First-principles data

r2SCAN predicts that cubic TiTaOs2 in Fm-3m, no. 225 has a bulk modulus of 286 GPa, a shear modulus of 123 GPa and a Young's modulus of 324 GPa. r2SCAN predicts that LBO (LBO) has a bulk modulus of 88 GPa, a shear modulus of 49 GPa and a Young's modulus of 125 GPa. r2SCAN gives tetragonal Tl2MgF4 in I4/mmm, no. 139 a bulk modulus of 44 GPa, a shear modulus of 10 GPa and a Young's modulus of 27 GPa. r2SCAN predicts that hexagonal Y4NiCu3Si4 in P-6m2, no. 187 has a bulk modulus of 104 GPa, a shear modulus of 61 GPa and a Young's modulus of 153 GPa. r2SCAN+rVV10 gives Ti2WS8 in Pm a bulk modulus of 46 GPa, a shear modulus of 23 GPa and a Young's modulus of 60 GPa. r2SCAN predicts that orthorhombic titanium monoaluminide in Cmcm, no. 63 has a bulk modulus of 122 GPa, a shear modulus of 65 GPa and a Young's modulus of 166 GPa. Experiment gives TiAl (P4/mmm) a shear modulus of 61.6 GPa (single crystal, unrelaxed, resolved on {111}<11-2> slip system, from measured elastic constants). Experiment gives TiAl (γ, P4/mmm) a bulk modulus of 111 GPa and a Young's modulus of 175 GPa. r2SCAN gives tetragonal dilithium sulfide in P4/nmm, no. 129 a bulk modulus of 40 GPa, a shear modulus of 22 GPa and a Young's modulus of 56 GPa. Experiment gives Li2S (Fm-3m) a bulk modulus of 41 GPa. r2SCAN+rVV10 gives hexagonal Ba2CaCl6 in P-62m, no. 189 a bulk modulus of 44 GPa, a shear modulus of 20 GPa and a Young's modulus of 52 GPa.